Compound	Space group	System	Method	Remark	Highest phonon wavenumber at q = 0 (without LO–TO splitting) [1/cm]	experiment
HfTaGaC	No. 164	biaxially strained by +0.5% in the (11-20) plane	PBEsol	without LO-TO splitting	664	-
FeP2 (iron diphosphide)	No. 140	-	HSE06	without LO-TO splitting	450	-
AgSbSe	No. 62	-	PET-OMAD-S (machine-learned potential)	without LO-TO splitting	222	-
Ti2SnN	No. 166	-	r2SCAN	without LO-TO splitting	583	-
In2AlSb3	P3m1	on the lattice of In2GaSb3	PET-MAD-S 1.6+D3(BJ) (machine-learned potential)	without LO-TO splitting	316	-
TiNb5Al2C4	P3m1	-	PBEsol	without LO-TO splitting	654	-
Zr4WCr	No. 123	lattice fixed to that of Ta4WCr	r2SCAN	without LO-TO splitting	247	-
TlAsF6 (thallium hexafluoroarsenate)	No. 148	biaxially strained by +3% in the (11-20) plane	r2SCAN	without LO-TO splitting	669	-
MoRuNi2	I-4m2	-	PBEsol	without LO-TO splitting	234	-
La2Cr2O3Te2	I4/mmm	-	r2SCAN	not the ground state; without LO-TO splitting	424	-
Li3HF2	Immm	-	PBEsol	without LO-TO splitting	964	-
Ba2PBr	R-3m	on the lattice of Ba2PCl	PBEsol	without LO-TO splitting	218	-
KB2AsO6	R-3	-	SevenNet-l3i5 (machine-learned potential)	without LO-TO splitting	1171	-
zincblende beryllium selenide	No. 216	biaxially strained by +1% in the (001) plane	LDA	without LO-TO splitting	514	BeSe (F-43m): highest zone-centre phonon = 501 cm⁻¹ (film, Raman scattering)
ordered In0.8Al0.2P0.2As0.8	No. 160	-2% strain applied along the [11-20] axis	PET-OMat-S (machine-learned potential)	without LO-TO splitting	343	-
BaCaZn2Ge2	P-3m1	on the lattice of BaCaZn2Sn2	PET-OMat-S (machine-learned potential)	doubtful: it relaxed to a cell whose proportions differ from the given one's by over 8%; without LO-TO splitting	160	-
CaZnOSe	P63mc	-	HSE06	without LO-TO splitting	607	-
LaCoSb2	No. 129	-	PBEsol	without LO-TO splitting	224	-
ordered AgCdInTe0.5Se2.5	No. 1	lattice fixed to that of Ag2Zn2In2TeSe5	r2SCAN	without LO-TO splitting	241	-
Rb3BAs2	C2/c	at 1.5 GPa	PET-MAD-S 1.6 (machine-learned potential)	without LO-TO splitting	1026	-
ordered LiMg0.5Hg0.5F3	No. 146	+2% strain applied along the [0001] axis	r2SCAN	without LO-TO splitting	448	-
η-Ti3N2	-	-	HSE06	without LO-TO splitting	560	-
Zr2TaSiC4	P3m1	+3% biaxial strain in the (11-20) plane, other dimensions held	MACE-MPA-0 (machine-learned potential)	without LO-TO splitting	608	-
Na2HgO2	I4/mmm	-	PBEsol	without LO-TO splitting	622	-
CsK2RbAu2P2	Pm	-2% biaxial strain in the (001) plane	PET-MAD-S 1.6 (machine-learned potential)	without LO-TO splitting	300	-
ordered In0.5Al0.25Ga0.25S	No. 8	+1% (010) biaxial strain, out-of-plane dimension fixed	r2SCAN	without LO-TO splitting	457	-
rhombohedral antimony	-	shear strain of +1.12% between the [1-100] and [0001] directions	LDA	without LO-TO splitting	148	unstrained Sb (R-3m): highest zone-centre phonon = 150.8 cm⁻¹ (single crystal, 290 K, femtosecond pump-probe reflectivity)
ZrSnO4	No. 7	-	PET-OMat-S (machine-learned potential)	without LO-TO splitting	717	-
NbZr2C	No. 63	+3% (010) biaxial strain, out-of-plane dimension fixed	HSE06	without LO-TO splitting	470	-
La4Sc	No. 166	at a pressure of 1 GPa	r2SCAN	without LO-TO splitting	151	-
chalcopyrite silver gallium sulfide	No. 122	under uniaxial strain of +2.4% in the [110] direction, other dimensions fixed	r2SCAN	without LO-TO splitting	349	unstrained AgGaS2 (I-42d): highest zone-centre phonon = 368 cm⁻¹ (a transverse E mode)
SrRhSi	No. 129	lattice fixed to that of SrCoSi	PET-OMat-S (machine-learned potential)	without LO-TO splitting	370	-